Simulation summary

| formula | space group | case | functional | V/N [Å3/atom] | lab value |
|---|---|---|---|---|---|
| tin bismuth telluride SnBi₂Te₄ | I4̄m2 | -0.5% uniaxial strain parallel to [001] | MACE-MPA-0 (machine-learned potential) | 35.5 | - |
| zirconium tantalum molybdenum carbide ZrTa₂Mo₃C₆ | P2/m | +1.6% isotropic strain within the (001) plane | PET-MAD-S 1.6 (machine-learned potential) | 11.1 | - |
| Ge2C | P-3m1 | - | GFN1-xTB (tight binding) | 17.7 | - |
| niobium tungsten oxide NbWO₄ | Cmmm | - | DFT-PBE | 11.6 | - |
| barium strontium zirconium oxide BaSrZr₂O₆ | R3m | +2.25% isotropic strain within the (0001) plane | MACE-MPA-0 (machine-learned potential) | 15.5 | - |
| L12 Pd3Fe | Pm-3m | -2.4% biaxial strain in the (001) plane | PET-OMat-S (machine-learned potential) | 14.4 | - |
| Pt₂Ni₂Ga₃Al₃ intermetallic | Pm | +3% isotropic strain within the (001) plane | SevenNet-l3i5 (machine-learned potential) | 15.7 | - |
| hafnium cobalt platinum silicide Hf₂CoPt₃Si₄ | P4̄m2 | +1.5% isotropic strain within the (001) plane | DFT-PBE | 15.6 | - |
| CaFeOS | Cmc21 | -0.5% biaxial strain in the (001) plane | DFT-PBE | 16.8 | unstrained CaFeOS (P63mc): volume = 17.29 Å³/atom (293 K, diffraction) |
| barium silver silicide Ba₂AgSi₃ | Fddd | -1.2% uniaxial strain parallel to [001] | PET-OMat-S+D3(BJ) (machine-learned potential) | 25.7 | unstrained Ba2AgSi3 (Fddd): volume = 26.30 Å³/atom (diffraction) |
| Sr2TiHfO6 | P4/mmm | at 3 GPa | DFT-PBE | 13.0 | - |
| barium zirconium titanium oxide Ba₃ZrTi₂O₉ | P4/mmm | - | PET-OMat-S (machine-learned potential) | 13.8 | - |
| GeSi5N8 | Pm | - | SevenNet-l3i5 (machine-learned potential) | 10.9 | - |
| GeSc₄Te₇ | P3̄m1 | - | rev-vdW-DF2 | 29.2 | - |
| Ti₃VSi₂Ge₂ | Pm | - | DFT-PBEsol | 14.6 | - |
| indium phosphide InP | R3̄m | - | RPBE+D3 | 26.2 | InP (F-43m): volume = 25.03 Å³/atom (diffraction) |
| niobium nitride NbN | P6₃mc | - | PET-OMat-S (machine-learned potential) | 13.4 | NbN (Fm-3m): volume = 10.50 Å³/atom (diffraction) |
| TaNbP2 | Imm2 | +1.5% uniaxial strain along [010] | DFT-PBE | 16.0 | - |
| Zr₂SiN₄ | R3m | - | DFT-PBEsol | 11.6 | - |
| tungsten molybdenum rhenium selenide W₂MoReSe₈ | P3m1 | -1.5% isotropic strain within the (101̄0) plane | PBE+D3(BJ) | 19.1 | - |
| defect chalcopyrite Al₂HgTe₄ | - | P = 4 GPa | MACE-MPA-0 (machine-learned potential) | 30.6 | - |
| ordered Sn₀.₅Ge₀.₅O₂ | P2/c | +2% isotropic strain within the (001) plane | WC | 11.1 | - |
| Li2CdSiO4 | C2221 | +1% uniaxial strain along [001] | MACE-MPA-0 (machine-learned potential) | 12.3 | unstrained Li2CdSiO4 (Pnma): volume = 11.11 Å³/atom (diffraction) |
| AgIn₂Sn₂ intermetallic | I4/mmm | - | DFT-PBEsol | 24.0 | - |
| KMgLaMoO6 | F-43m | - | PET-OMAD-S+D3(BJ) (machine-learned potential) | 12.1 | - |
| niobium tungsten sulfide NbW₃S₈ | Cm | -1% uniaxial strain parallel to [010] | rev-vdW-DF2 | 17.9 | - |
| tantalum vanadium fluoride TaVF | Cm | +1% isotropic strain within the (001) plane | PET-OMAD-S (machine-learned potential) | 13.6 | - |
| tin lead silicide SnPbSi | P3m1 | - | DFT-PBEsol | 31.2 | - |
| gallium vanadium arsenide Ga₃V₂As₃ | R32 | - | DFT-PBEsol | 16.0 | - |
| Mg5ZnSe6 | Cmmm | - | PBEsol+D3 | 19.8 | - |
| potassium chloride KCl | - | - | PET-OMat-S (machine-learned potential) | 32.5 | volume = 31.08 Å³/atom (298 K, diffraction) |
| zincblende ZnS | - | +1% isotropic strain within the (111) plane | Stillinger-Weber (force field) | 19.9 | unstrained ZnS (F-43m): volume = 20.51 Å³/atom (diffraction) |